Simulation summary

When Y3Sc3RhPbSi (No. 174) ((0001) biaxial strain, ε_∥ = -3.6%, ε_⊥ = 0) is calculated with MS2, the calculated band gap is 0.0 eV.
When Mg3Sc2O6 (No. 160) (lattice parameters set to Mg3Ga2O6 values) is calculated with HSE06, the calculated band gap is 4.3 eV.
We ran SCAN+rVV10 on MnCO3 (No. 13) (moments aligned ↑↑↓) and found that its calculated band gap is 2.8 eV.
We ran PBEsol on NiAu2 (No. 65) and found that its calculated band gap is 0.0 eV.
When MoSnS2Te2 (P-3m1) (on the lattice of ZrSnS2Te2) is calculated with r2SCAN+rVV10, the calculated band gap is 0.0 eV.
We ran optB86b-vdW on V5Mo3 (No. 123) and found that its calculated band gap is 0.0 eV.
We ran HISS on WAs (No. 63) and found that its calculated band gap is 0.0 eV.
We ran mTASK on V3ZrS8 (No. 166) and found that its calculated band gap is 0.0 eV.
We ran GW (G0W0@r2SCAN) on MgZnGa2Al2O8 (No. 44) ((001) biaxial strain, ε_∥ = -1.5%, ε_⊥ = 0) and found that its calculated band gap is 6.4 eV.
When Sr4GeSeCl2 (No. 10) is calculated with HSE06, the calculated band gap is 0.5 eV.
When CaCu3SiGe3O12 (No. 148) is calculated with PBEsol, the calculated band gap is 0.9 eV.
We ran revTPSS on TaMo2Se6 (No. 8) and found that its calculated band gap is 0.0 eV.
We ran HISS on GdY2Zn6Al6 (No. 69) and found that its calculated band gap is 0.0 eV.
When Y2Ni3RhB4C2 (No. 21) is calculated with r²SCAN, the calculated band gap is 0.0 eV.
We ran HSE06 on MgCdSe2 (Amm2) (+1% biaxial strain in the (100) plane, other dimensions held) and found that its calculated band gap is 2.3 eV.
When Pt4Al5Ge (No. 65) (lattice parameters set to Ru4Al5Ge values) is calculated with LAK, the calculated band gap is 0.0 eV.
When AuGaF5 (No. 85) is calculated with r2SCAN+D3(BJ)-ATM+SOC (remark: doubtful: a missing or small moment may come from starting with too little spin, or none), the calculated band gap is 0.0 eV.
We ran HSE06 on Cd2AlIn3Se8 (No. 166) and found that its calculated band gap is 1.3 eV.
When Mg4Pt2Ag (No. 166) (under biaxial strain of -2.4% in the (0001) plane) is calculated with HSE03, the calculated band gap is 0.0 eV.
When Mn7InN2 (No. 123) is calculated with PBEsol+DMFT, the calculated band gap is 0.0 eV.
We ran SOGGA11 on AgAlO2 (P63/mmc) (+6.75% shear strain between [0001] and [11-20]) and found that its calculated band gap is 1.5 eV. In the lab, AgAlO2 (Pna21) shows an optical gap of 2.95 eV (at an unstated temperature, on a powder).
We ran HSE06+D3(BJ) on C6H10INO2 (No. 2) and found that its calculated band gap is 5.0 eV.
We ran PBEsol+DMFT on Gd6CoTe2 (No. 189) (uniaxial [0001] strain of -3%, laterally clamped) (remark: 4f levels left out) and found that its calculated band gap is 0.0 eV.
When In2NBi (No. 156) (lattice parameters set to In2NSb values) is calculated with HSE06, the calculated band gap is 0.0 eV.
When C7H13Cl2N (P212121) (at 0.5 GPa) is calculated with HISS, the calculated band gap is 7.2 eV.
When NiRuCu3 (No. 44) (shear strain of +2.25% between the [010] and [100] directions) is calculated with HISS, the calculated band gap is 0.0 eV.
When cubic BN (shear strain of +1.2% between the [110] and [001] directions) is calculated with HSE06, the calculated band gap is 5.8 eV. As measured, unstrained BN (zincblende, F-43m) has a band gap of 6.4 eV (300 K, indirect).
When Ta2Ir5Mn (No. 38) is calculated with BEEF-vdW, the calculated band gap is 0.0 eV.
We ran LDA on Si2S3Se (P-1) (P-1 order with 0% unlike pairs) and found that its calculated band gap is 2.4 eV.
When Ta3TiMn8In4 (No. 221) is calculated with PBEsol+DMFT, the calculated band gap is 0.0 eV.
When ε-InSe is calculated with HSE06+D3, the calculated band gap is 1.2 eV. When it is measured, the band gap is 1.31 eV (4 K, near-band-edge photoluminescence peak).
When Mg2Au5P2 (No. 123) is calculated with LDA, the calculated band gap is 0.0 eV.